rutile GeO2 in P42/mnm, -0.5% biaxial strain in the (001) plane; GW (G0W0@PBE); computed band gap: 3.70 eV; vs observed: unstrained GeO2 (rutile, P42/mnm): band gap = 4.68 eV (10 K, optical absorption)
epsilon-Ag3Sn in Pmmn; PBEsol; volume: 18.2 Å³/atom; vs observed: volume = 18.49 Å³/atom (diffraction)
Ba3SrRu2O9 in P-3m1; PBEsol; lattice constant a: 5.805 Å; lattice constant c: 7.281 Å; density: 6.611 g/cm³; mean distance to the nearest neighbour: 2.141 Å
Bi6SSe2Te6, isolated sheet; PBE; mean distance to the nearest neighbour: 3.006 Å; height between the outermost atoms: 7.443 Å; lattice constant a: 7.500 Å; mean distance from the Bi site to its 6 nearest neighbours: 3.117 Å
trigonal InGa2Bi3 in P3m1, (0001) in-plane biaxial strain of +0.8%; SevenNet-l3i5 (machine-learned potential); energy relative to the unstrained cell: 0.861 meV/atom; mean in-plane stress, positive in tension: 0.484 GPa
monoclinic ordered In0.5Ga0.25Al0.25N in Pm; PBE; lattice constant a: 5.469 Å; lattice constant b: 3.350 Å; lattice constant c: 5.865 Å; density: 5.909 g/cm³; mean distance to the nearest neighbour: 1.991 Å; β of the conventional cell: 90.07 °
cubic CsLaTiNbO6 in F-43m; PBEsol; density: 6.566 g/cm³; mean distance to the nearest neighbour: 2.163 Å; lattice constant a: 8.013 Å; mean distance from the Cs site to its 12 nearest neighbours: 2.833 Å
cubic LiPdAl2 in Fm-3m; r2SCAN (remark: without LO-TO splitting); top optical phonon: 442 cm-1